First-principles data

formula & space group & case & theory & remark & result & experiment \\
\hline
BiInSb2Te6 & R3m, No. 160 & under 2 GPa pressure & PBE+D3(BJ) & - & volume 30.3 Å³/atom & - \\
Zr2Ir & I4/mcm & - & r²SCAN & - & cell parameter a 6.504 Å; lattice constant c 5.787 Å; crystal density 10.17 g/cc; avg. NN distance rNN 2.805 Å; minimum first-shell coordination distance d_min of Zr 2.805 Å; maximum first-shell Zr–neighbour separation r_max 3.673 Å & a = 6.51 Å (polycrystal, powder X-ray diffraction) \\
bcc barium & - & - & r²SCAN & - & B0 9 GPa & bulk modulus = 10.3 GPa (bcc, 298 K, annealed) \\
Rb2TaNbO6 & Pm, No. 6 & - & GGA-PBEsol & doubtful & hole conductivity effective mass (directional harmonic mean) 1.642 m0 & - \\
GeMo2SnTe6 & R3, No. 146 & (0001)-plane biaxial strain: -0.5% & rev-vdW-DF2 & - & strain component in the direction normal to (0001) 0.695 % & - \\
CoPd & R-3m, No. 166 & under 4.5 GPa pressure & DFT-LDA & - & density of states within about 0.2 eV of the Fermi energy 1.066 states/eV per atom; mean Fermi velocity ⟨vF⟩ 3.643 10⁵ m/s; DOS spin polarization near EF -72.94 %; maximum spin magnetic moment on a single atom 1.902 Bohr magnetons & CoPd (alloy, Fm-3m) at ambient pressure: ordered moment = 2 μB (for Co, neutron diffuse scattering) \\
WCu & R-3m & - & MACE-MPA-0 (machine-learned potential) & - & heat of formation 0.41 eV atom⁻¹ & - \\
Ti2Pd2GeSi & Pmn2_1, No. 31 & - & GGA-PBE & - & volume 15.4 Å³/atom & - \\